Calculated properties

AsMnNi (#186) was studied in r²SCAN, where its crystal density equals 7.38 g/cc, its decomposition energy (negative if stable) equals 61 meV per atom, its atomisation energy per atom equals 3.94 eV atom⁻¹ and its N(EF) equals 0.35 per eV per atom.
Within r²SCAN, CoScSi2 (#63) is found to have a K0 of 153 GPa.
Within r2SCAN, from the elastic constants, MgNb2O9Sr3 (#164) is found to have a polycrystalline longitudinal sound velocity of 7.14 km/s, a shear-wave speed in the polycrystal of 4.12 km/s and a ΘD (elastic) of 581 K.
Within HSE, N2SnSr (#166) is found to have a calculated lowest direct bandgap of 2.29 eV, a crystal density of 6.83 g/cc and a decomposition energy (negative if stable) of 149 meV per atom.
Within r²SCAN, Cs2CuF4 (#139) is found to have a crystal density of 5.08 g/cc, a decomposition energy (negative if stable) of 29 meV per atom and an atomisation energy per atom of 3.77 eV atom⁻¹.
F6K2ScTl (#216) was studied in DD-r2SCANH with spin-orbit coupling, where its lowest direct band-to-band transition energy minus band gap in DD-r2SCANH equals 0.00 eV.
STl2 (#147) was studied in r2SCAN+rVV10, where its crystal density equals 8.43 g/cc, its decomposition energy (negative if stable) equals -84 meV per atom and its atomisation energy per atom equals 3.01 eV atom⁻¹. As measured, STl2 (R-3) has a cohesive energy of 2.52 eV per atom (heats of formation). As measured, STl2 (carlinite, R-3) has a density of 8.1 g/cm³.
NbO6Ru2 (#136) was studied in r²SCAN, where its formation energy from the elements equals -1.8 eV atom⁻¹.
Within r2SCAN+U+rVV10, calcium-ferrite-type Cr2NaO4 is found to have a crystal density of 4.69 g/cc, a decomposition energy (negative if stable) of 0 meV per atom and a N(EF) of 0.20 per eV per atom.
CsOH·2H2O (#99) was studied in PBE0, where its bandgap calculated with the PBE0 hybrid functional equals 7.30 eV.
Within r2SCAN+U, La2NiO4 (#139) is found to have a crystal density of 7.04 g/cc and a decomposition energy (negative if stable) of 16 meV per atom. As measured, La2NiO4 (Fmmm) has a density of 7.02 g/cm³ (powder, 298 K, from literature cell parameters, X-ray density).
Cs3NaPb4 (Pmmn) was studied in r²SCAN, where its cell volume per atom equals 49 A^3/atom. Experiment gives Cs3NaPb4 (Cmcm) a volume of 43.46 Å³/atom (diffraction).
Within r²SCAN, BeC2N4Sr (#122) is found to have a formation energy from the elements of -0.8 eV atom⁻¹.
L21 AlCrMn2 was studied in BEEF-vdW, where its cell volume per atom equals 12 A^3/atom.
Within r2SCAN+rVV10, KAg2NbSe4 (I-42m) is found to have a band-edge d-orbital character (lesser of donor at the valence edge and acceptor at the conduction edge) of 21 %.
(C2HN3Cl2)(Cl2) (#2) was studied in r2SCAN+D4, where its crystal density equals 1.99 g/cc and its decomposition energy (negative if stable) equals 201 meV per atom.
Within GGA-PBE, KCaP (P4/nmm) is found to have a net spin moment of 0.0 Bohr magnetons per atom.
CuO3Ru (#204) was studied in r²SCAN, where its maximum magnetic moment on an individual atom equals 1.02 Bohr magnetons, its μ_0M_s equals 0.35 T and its magnitude of the spin polarisation of the Fermi-level density of states equals 100 %.
Cu2IO6 (#3) was studied in r2SCAN+rVV10, where its formation energy from the elements equals -0.5 eV atom⁻¹.
KScTe4 (#125) was studied in r²SCAN, where its cell volume per atom equals 32 A^3/atom.
Within r2SCAN+rVV10, CsBeCl3 (Pnma) is found to have a net spin moment of 0.0 Bohr magnetons per atom.
Within RPBE against the same mixture, Al6Lu3Pt5 (#71) (compare: mixture) is found to have a RPBE formation energy with respect to the mixture of competing phases of 1 meV per atom.
Within r²SCAN, CsF4Ga (#88) is found to have a formation energy from the elements of -3.0 eV atom⁻¹.
CoGeMn (#129) (transition: Néel) was studied in PBE force theorem, Monte Carlo, where its Néel temperature T_N from force-theorem exchange parameters equals 580 K.
Within DFT-LDA, CTa (#194) (compare: structure) is found to have a DFT-LDA bandgap Eg of 0.00 eV.
Within CCSD(T) on pairs of molecules (with Hartree-Fock, MP2 and D4 for the rest), NH4P (P21/c) is found to have a coupled-cluster CCSD(T) lattice energy E_latt of 48.6 kJ/mol.
GeMn2Rh3 (#164) was studied in r2SCAN+rVV10, where its maximum magnetic moment on an individual atom equals 3.84 Bohr magnetons, its μ_0M_s equals 1.29 T, its magnitude of the spin polarisation of the Fermi-level density of states equals 54 % and its energy gain of the FM state over the most stable alternative spin configuration equals 40 meV per magnetic atom.
Within GGA-PBEsol, NaCl-type ErS (remark: 4f moments left out) is found to have a net spin moment of 0.0 Bohr magnetons per atom.
Within r²SCAN, AcO4Pa (#166) is found to have a cell volume per atom of 15 A^3/atom.
NaO3V (#167) was studied in r²SCAN, where its formation energy from the elements equals -2.4 eV atom⁻¹. Measurements on NaO3V (monoclinic, C2/c) find a formation enthalpy of -1191.6 kJ/mol (298 K).
Ca3O6U (#14) was studied in r²SCAN, where its formation energy from the elements equals -3.4 eV atom⁻¹. In the lab, Ca3O6U (phase not stated) shows a formation enthalpy of -3305.4 kJ/mol, or -3.4258 eV/atom (298.15 K, solution calorimetry).
TlPF6 (Pa-3) was studied in DD-RSH-CAM with spin-orbit coupling, where its calculated energy gap equals 9.6 eV.